{"formula": "monoclinic RbAgZn2Cl6 (rubidium silver zinc chloride)", "sg": "C2/c, No. 15", "xc": "r2SCAN+rVV10", "atomic volume [Å³ per atom]": 27.9}
{"formula": "tetragonal La4Pt intermetallic", "sg": "I4/m, No. 87", "xc": "r2SCAN meta-GGA", "atomic volume [Å³ per atom]": 33.3}
{"formula": "monoclinic germanium dioxide (GeO2)", "sg": "C2/c, No. 15", "expt.": "GeO2 (P42/mnm): volume 9.26 Å³/atom (diffraction)", "xc": "r2SCAN meta-GGA", "atomic volume [Å³ per atom]": 19.1}
{"formula": "monoclinic Tl4ScCl7 (thallium scandium chloride)", "sg": "C2/m, No. 12", "xc": "r2SCAN+rVV10", "atomic volume [Å³ per atom]": 29.4}
{"formula": "KAgPuBr5", "sg": "C2/c", "xc": "r2SCAN+U", "atomic volume [Å³ per atom]": 36.5}
{"formula": "K2CuPu3O12", "sg": "C2/m", "xc": "r2SCAN meta-GGA", "atomic volume [Å³ per atom]": 16.3}
{"formula": "tetragonal Sr2Pd4AuAs3 (strontium palladium gold arsenide)", "sg": "P-4m2, No. 115", "xc": "r2SCAN meta-GGA", "atomic volume [Å³ per atom]": 20.3}
{"formula": "orthorhombic Y3GeS2", "sg": "Immm, No. 71", "xc": "r2SCAN meta-GGA", "atomic volume [Å³ per atom]": 22.7}
{"formula": "monoclinic CaIn2UTe4 (calcium indium uranium telluride)", "sg": "P2/m, No. 10", "xc": "r2SCAN+rVV10", "atomic volume [Å³ per atom]": 33.7}
{"formula": "rhombohedral Cs4Rb3TlI8 (cesium rubidium thallium iodide)", "sg": "R-3m, No. 166", "xc": "r2SCAN+rVV10", "atomic volume [Å³ per atom]": 51.4}
{"formula": "orthorhombic MgBe2H6 (magnesium beryllium hydride)", "sg": "Ibam, No. 72", "xc": "r2SCAN meta-GGA", "atomic volume [Å³ per atom]": 9.6}
{"formula": "Sc2PdAu", "sg": "P4/mmm", "xc": "r2SCAN meta-GGA", "atomic volume [Å³ per atom]": 18.6}
{"formula": "monoclinic NaCuScCl6 (sodium copper scandium chloride)", "sg": "C2, No. 5", "xc": "r2SCAN+U", "atomic volume [Å³ per atom]": 24.0}
{"formula": "rhombohedral Zr2ZnGa3 intermetallic", "sg": "R-3m, No. 166", "xc": "r2SCAN meta-GGA", "atomic volume [Å³ per atom]": 16.8}
{"formula": "orthorhombic C12H8Br2N4Ni", "sg": "Pnnm, No. 58", "xc": "r2SCAN+rVV10", "atomic volume [Å³ per atom]": 12.9}
{"formula": "monoclinic Na3Ce2TiSe6 (sodium cerium titanium selenide)", "sg": "C2/m, No. 12", "xc": "r2SCAN+rVV10", "atomic volume [Å³ per atom]": 25.4}